r2SCAN+D3(BJ) run on senarmontite (antimony trioxide), (001) biaxial strain, ε = +0.5% finished: calculated direct band gap = 3.657 eV; vs experiment: unstrained Sb2O3 (Pccn): band gap 3.32 eV (powder, UV-Vis diffuse reflectance)